{"formula": "B2NSb", "sg": "P-6m2", "xc": "vdW-DF2", "remark": "doubtful: it relaxed to a cell whose proportions differ from the given one's by over 8%", "calculated band gap E_g [eV]": 0.00}
{"formula": "Sn4GeSi7", "sg": "Cm", "case": "under uniaxial strain of -1% in the [010] direction", "xc": "r2SCAN+rVV10", "calculated band gap E_g [eV]": 0.00}
{"formula": "ordered Ge0.5Si0.5O2", "sg": "Cmmm", "case": "under uniaxial strain of +2% in the [001] direction", "xc": "PBE+D3(BJ)", "calculated band gap E_g [eV]": 2.75}
{"formula": "SnMoS4", "sg": "P-6m2", "case": "+4.5% [0001] uniaxial strain, lateral dimensions fixed", "xc": "HSE06@PBE", "calculated band gap E_g [eV]": 0.44}
{"formula": "WN2", "sg": "Fd-3m", "case": "+1.5% uniaxial strain along [001]", "xc": "HSE06@PBE", "calculated band gap E_g [eV]": 1.54}
{"formula": "ordered In0.75Ga0.25As", "sg": "P-43m", "case": "+1.6% [111] uniaxial strain, lateral dimensions fixed", "xc": "DFT-HSE06", "calculated band gap E_g [eV]": 0.20, "lab value": "unstrained In0.75Ga0.25As (alloy, F-43m): band gap 0.57 eV (12 K, band-to-band photoluminescence peak)"}
{"formula": "dolomite-type MgCdC2O6", "sg": "R-3", "case": "-1.5% biaxial strain in the (0001) plane", "xc": "DFT-r2SCAN", "calculated band gap E_g [eV]": 4.19}
{"formula": "Ga4P3As", "sg": "Amm2", "case": "at 3 GPa", "xc": "PBE0@PBE", "calculated band gap E_g [eV]": 2.66, "lab value": "GaP0.75As0.25 (alloy, F-43m): band gap 2.12 eV (300 K, indirect, single-crystal epitaxial film, optical measurement)"}
{"formula": "CoNi2Cu", "sg": "P2/m", "case": "-2.4% biaxial strain in the (010) plane", "xc": "DFT-PBEsol", "calculated band gap E_g [eV]": 0.00}
{"formula": "ZrTaSi2", "sg": "Pmc21", "xc": "WC", "calculated band gap E_g [eV]": 0.00}
{"formula": "B4N3P", "sg": "Cm", "case": "(001)-plane biaxial strain: +1.5%, cell clamped out of plane", "xc": "HSE06@PBE", "calculated band gap E_g [eV]": 2.48}
{"formula": "WCrS2Se2", "sg": "P3m1", "case": "+3.38% shear strain between [11-20] and [0001]", "xc": "HSE03", "calculated band gap E_g [eV]": 0.39}